DFT results

- LaCoGe₃ in I4mm, tetragonal: DFT (LDA) lattice parameter a 4.268 angstrom, c lattice constant 9.684 angstrom [observed: a = 4.35, c = 9.868 Å (diffraction)]
- LiEuPSe₄ in Ama2, orthorhombic: DFT-PBEsol lattice parameter a 9.641 angstrom, lattice constant b 9.726 angstrom, c lattice constant 7.212 angstrom [observed: a = 10.559, b = 10.415, c = 6.492 Å (crystal structure refinement, on the paper's own axes)]
- hexagonal close-packed terbium: vdW-DF-cx lattice parameter a 3.553 angstrom, c lattice constant 5.575 angstrom [observed: a = 3.601, c = 5.694 Å]
- zinc selenite in Pbca, orthorhombic: HSEsol lattice parameter a 6.155 angstrom, lattice constant b 11.877 angstrom, c lattice constant 7.250 angstrom [observed: a = 6.225, b = 11.976, c = 7.188 Å (diffraction, on the paper's own axes)]
- pyrite-type NiSe2 in Pa-3: BEEF-vdW lattice parameter a 6.017 angstrom [observed: a = 5.95 Å (pyrite type)]
- EuWO4 in I41/a: revPBE lattice parameter a 5.494 angstrom, c lattice constant 12.143 angstrom [observed: a = 5.411, c = 11.936 Å (scheelite type)]
- B2 ScPt in Pm-3m: PBE+D3 lattice parameter a 3.260 angstrom [observed: a = 3.27 Å (diffraction)]
- antifluorite lithium selenide: PBE+D3 lattice parameter a 5.857 angstrom [observed: a = 6.01 Å (cF12)]
- marcasite-type ruthenium diphosphide: RPBE lattice parameter a 5.161 angstrom, lattice constant b 5.948 angstrom, c lattice constant 2.916 angstrom [observed: a = 5.117, b = 5.891, c = 2.871 Å (diffraction, on the paper's own axes)]
- Na3VB6O13 in P212121: optB88-vdW lattice parameter a 7.665 angstrom, lattice constant b 10.232 angstrom, c lattice constant 12.450 angstrom [observed: a = 7.736, b = 10.188, c = 12.57 Å (273 K, diffraction, on the paper's own axes)]
- LiCu₃TiS₄ in P4̄3m, cubic: AM05 lattice parameter a 5.438 angstrom [observed: a = 5.506 Å (single crystal, 293 K, single-crystal X-ray diffraction)]
- CdCl2-type NiI2 in R-3m: DFT-r2SCAN lattice parameter a 3.962 angstrom, c lattice constant 20.430 angstrom [observed: a = 3.892 Å (CdCl2 type)]
- HfAu₂ in I4/mmm, tetragonal: B3LYP lattice parameter a 3.625 angstrom, c lattice constant 8.785 angstrom [observed: a = 3.527, c = 8.663 Å (MoSi2 type)]
- zinc-blende InSb in F-43m: r2SCAN+rVV10 lattice parameter a 6.522 angstrom [observed: a = 6.48 Å (cubic)]
- Ga₄SnSe₇ in Pc, monoclinic: BLYP lattice parameter a 7.950 angstrom, lattice constant b 7.030 angstrom, c lattice constant 13.717 angstrom, β 105.74 degrees [observed: a = 7.577, b = 6.666, c = 13.023 Å (293 K, X-ray diffraction, on the paper's own axes)]
- NaCrSi₂O₆ pyroxene: revPBE lattice parameter a 9.799 angstrom, lattice constant b 8.870 angstrom, c lattice constant 5.370 angstrom, β 107.72 degrees [observed: a = 9.567, b = 8.695, c = 5.263 Å (10 K, neutron powder diffraction, on the paper's own axes)]
- Ta2AlC MAX phase in P63/mmc: vdW-DF-cx lattice parameter a 3.073 angstrom, c lattice constant 13.885 angstrom [observed: a = 3.07, c = 13.8 Å (MAX phase)]
- K₃Mo₁₀O₃₀ in C2/m, monoclinic: DFT-HSE06 lattice parameter a 18.928 angstrom, lattice constant b 7.502 angstrom, c lattice constant 10.184 angstrom, β 120.15 degrees
- Ba9SrTi10O30 in P4: r2SCAN0 lattice parameter a 8.811 angstrom, c lattice constant 8.130 angstrom
- PdH in Fm-3m: B3LYP lattice parameter a 4.167 angstrom [observed: a = 4.11 Å (β, NaCl type, extrapolated to stoichiometric PdH)]
- gamma-silicon nitride in Fd3̄m, cubic: DFT-HSE06 lattice parameter a 7.711 angstrom [observed: a = 7.734 Å (γ (cubic spinel), synchrotron radiation)]
- neodymium gallate in Pnma, orthorhombic: SCAN lattice parameter a 5.513 angstrom, lattice constant b 7.715 angstrom, c lattice constant 5.426 angstrom [observed: a = 3.851 Å (perovskite, pseudocubic one-formula cell, on the paper's own axes)]
- scacchite (manganese(II) chloride) in R3̄m, rhombohedral: DFT-PBE lattice parameter a 3.700 angstrom, c lattice constant 20.058 angstrom [observed: a = 3.711 Å (hexagonal)]
- Li₂PbGeS₄ in I4̄2m, tetragonal: B3LYP lattice parameter a 6.509 angstrom, c lattice constant 8.337 angstrom [observed: a = 6.522, c = 7.76 Å]
- B2 cesium bromide: vdW-DF-cx lattice parameter a 4.253 angstrom [observed: a = 4.29 Å (CsCl type (B2), 298 K)]
- chalcopyrite CdGeAs2 in I-42d: AM05 lattice parameter a 5.959 angstrom, c lattice constant 11.322 angstrom [observed: a = 5.943, c = 11.217 Å (tetragonal)]
- braunite Mn₇SiO₁₂: vdW-DF-cx lattice parameter a 9.428 angstrom, c lattice constant 18.575 angstrom [observed: a = 9.408 Å (braunite)]
- Dy₄GaSbS₉ in Aea2, orthorhombic: r2SCAN+D3 lattice parameter a 13.419 angstrom, lattice constant b 13.753 angstrom, c lattice constant 13.973 angstrom [observed: a = 13.476, b = 13.81, c = 14.011 Å (293 K, diffraction, on the paper's own axes)]
- CsCdAuS2 in Cmme: rVV10 lattice parameter a 6.657 angstrom, lattice constant b 13.885 angstrom, c lattice constant 6.213 angstrom [observed: a = 6.583, b = 14.055, c = 6.037 Å (diffraction, on the paper's own axes)]
- Heusler Ni2HfAl in Fm-3m: r2SCAN+D3 lattice parameter a 6.014 angstrom [observed: a = 6.08 Å]
- zirconium disilicide in Cmcm, orthorhombic: BEEF-vdW lattice parameter a 3.699 angstrom, lattice constant b 14.791 angstrom, c lattice constant 3.673 angstrom [observed: a = 3.706, b = 14.735, c = 3.672 Å (diffraction, on the paper's own axes)]
- TaFe₂ in P6₃/mmc, hexagonal: r2SCANh lattice parameter a 4.911 angstrom, c lattice constant 7.957 angstrom [observed: a = 4.81, c = 7.86 Å (C14)]